First-principles data

CsLu₂F₇ (space group Cmmm, No. 65) was studied in r2SCAN, where its energy of formation equals -4.15 eV per atom.
In the lab, InN (F-43m) shows a highest zone-centre phonon of 457 cm⁻¹ (film, Raman scattering). Within HSE06, rocksalt indium nitride (+3% uniaxial strain along [110], other dimensions held) (remark: without LO-TO splitting) is found to have a top optical phonon of 287 cm⁻¹.